First-principles data

Formula, Space group, Case, Functional, Remark, Result, measured
Cs2SnPbI6, P4/mmm, -, PW91, -, calculated VBM–CBM gap 0.61 eV, "Cs2SnPbI6 (alloy, Pnma): band gap 1.35 eV (film, optical absorption onset)"
Ga5PAsSb3, R3m, -, PET-OMat-S (machine-learned potential), -, lowest optical phonon frequency at Γ (imaginary shown as negative) 34.35 cm-1, -
Nb2TaC3, R32, +3% uniaxial strain along [0001], DFT (PBEsol), -, average transverse strain -0.553 %, -
AlGaIn2Sb4, R3m, -, SevenNet-0+D3(BJ) (machine-learned potential), -, shear modulus (VRH average) 12.51 GPa; Hill-averaged Young's modulus 34.33 GPa; second-order elastic constant C11 60.94 GPa; second-order elastic constant C12 36.31 GPa; second-order elastic constant C13 35.42 GPa; second-order elastic constant C33 66.59 GPa, -
BiCoZr, F-43m, -0.5% uniaxial strain along [001], MACE-MPA-0 (machine-learned potential), -, atomic volume 19.9 A^3/atom, -
VMgAsO6, Cm, -, PET-MAD-S 1.6 (machine-learned potential), -, atomic volume 12.4 A^3/atom, -
Fe6CoNi5, P4/mmm, +3% biaxial strain in the (001) plane, WC, -, magnetization M 1.72 μB/atom, -
TiZrBa2O6, P4mm, -2% uniaxial strain along [100], PET-MAD-S 1.6 (machine-learned potential), -, elastic strain energy 4.353 meV/atom; stress along the uniaxial loading direction (positive for tension) -5.051 GPa, -
InGaAsSb, Pmm2, +0.75% biaxial strain in the (010) plane, r2SCAN meta-GGA, -, unit-cell edge length a 4.332 Å; lattice parameter b 4.320 Å; unit-cell parameter c 6.200 Å; density 5.455 g/cm3; mean NN distance 2.601 Å; shortest In–neighbor distance in the first coordination shell 2.660 Å, -
SnSiO4, F-43m, -, DFT (PBE), -, K_0 105 GPa, -
HgCl2, -, "sheet, on the lattice of CdCl2", r2SCAN meta-GGA, -, electron affinity 4.82 eV, -
Mn3Si, Pm-3m, on the lattice of Ni3Si, DFT (PBEsol), -, calculated VBM–CBM gap 0.00 eV, "unstrained Mn3Si (Fm-3m): band gap 0 eV (metallic, no gap)"
CuIr, R-3m, started as C2/m, WC, doubtful: it includes the strain energy of another functional's geometry, energy per atom referenced to the CuPt-type structure -10.11 meV/atom, -
SnGe, P63mc, at 1 GPa, DFT (PBEsol), -, density of states at the Fermi level 0.024 states/eV per atom, -
Al2CS, P3m1, -2.4% biaxial strain in the (11-20) plane, GW (G0W0@PBE), -, calculated direct band gap 3.274 eV, -
double perovskite WMgSr2O6, I4/m, "-3% biaxial strain in the (001) plane, other dimensions held", r2SCAN meta-GGA, -, calculated VBM–CBM gap 3.62 eV, "unstrained WMgSr2O6 (I4/m): optical gap 3.6 eV (at room temperature, from the onset of optical absorption)"